First-principles data

GGA-PBEsol gives Cs2BrClF4 (space group P2/m) (remark: doubtful) an electron band mass of 3.09 m_e. r²SCAN gives MgCdTe2 (space group R3m) a V/N of 34.5 Å³/atom. Experiment gives SrCuO2 (Cmcm) at ambient pressure a highest zone-centre phonon of 580 cm⁻¹ (single crystal, polarized far-infrared reflectivity fit). r²SCAN gives SrCuO2 (space group Cmcm) (at 2.5 GPa) (remark: without LO-TO splitting) a highest-frequency Γ mode without LO–TO splitting of 586 cm-1. r2SCAN+rVV10 predicts that Fe4Ag5 (space group I4/mmm) (lattice fixed to that of Fe4Pt5) has a density of states within about 0.2 eV of the Fermi energy of 0.400 states/eV per atom, a spin polarization P close to the Fermi level of -38.81 % and a largest local spin magnetic moment μ_spin of 2.875 μ_B. r2SCAN+rVV10 predicts that NiSe6IBr (space group P1) has a crystallographic density D_x of 5.067 g/cc, a mean nearest-neighbour distance of 2.336 Å, a unit-cell parameter a of 4.373 Å, a cell length b of 7.613 Å, a unit-cell edge length c of 8.147 Å and a mean nearest-neighbor distance d_NN(Br) of 2.332 Å. r²SCAN predicts that RhCu3Ag (space group Cm) has a density of states within about 0.4 eV of the Fermi energy of 0.571 states/eV per atom, a highest Γ-point phonon frequency of the simulation cell of 217.6 cm-1 and a mixing energy relative to RhCu4 and RhAg4 in the I4/m structure of 65.32 meV/atom. r²SCAN predicts that Al2Ge2O7 (space group C2/m) (remark: without LO-TO splitting) has a highest-frequency Γ mode without LO–TO splitting of 1139 cm-1. GGA-PBEsol predicts that In3Al2PSb4 (space group R3m) (+2% biaxial strain in the (0001) plane) has a V/N of 31.3 Å³/atom.